Simulation summary

Within r2SCAN+D3(BJ)-ATM, Al₅InN₆ (No. 157) ((0001) plane strained biaxially by +3%) is found to have a theoretical bandgap of 3.16 eV.
Within HSE06@PBE, Ga₂PAs (No. 8) ((100) plane strained biaxially by -3%) is found to have a theoretical bandgap of 1.43 eV. As measured, unstrained Ga2PAs (alloy, F-43m) has a band gap of 2.0 eV (300 K).
Within LAK, tungsten trisulphide (WS₃) (No. 129) is found to have a theoretical bandgap of 0.00 eV.
A two-dimensional structure of SnSSe was studied in revPBE, where its theoretical bandgap equals 0.92 eV.
Within LDA, CdSn₃S₂Se₂ (No. 166) is found to have a theoretical bandgap of 0.00 eV.
Within HSE06@PBE, tantala (Ta₂O₅) (No. 65) ((100) plane strained biaxially by +1%) is found to have a theoretical bandgap of 3.93 eV. When unstrained Ta2O5 (phase not stated) is measured, the band gap is 4.0 eV.
Si₆Ge₅Sn (No. 8) (+4.5% [010]/[100] shear strain) was studied in GLLB-SC, where its theoretical bandgap equals 0.38 eV.
Na₂Cu₂MoO₆ (No. 5) was studied in HSE, where its theoretical bandgap equals 3.05 eV.
Within optB88-vdW, 1T-CrTe2 (P-3m1) is found to have a theoretical bandgap of 0.00 eV.
Within GGA-PBEsol, KCuTeN2 (P-4m2) is found to have a theoretical bandgap of 0.00 eV.
Rb₂Se₅ (No. 19) (in the Cs₂Se₅ lattice) was studied in HSE06@PBE, where its theoretical bandgap equals 1.81 eV.
HfSi₂O₆ (No. 5) was studied in HSE06@PBE, where its theoretical bandgap equals 6.87 eV.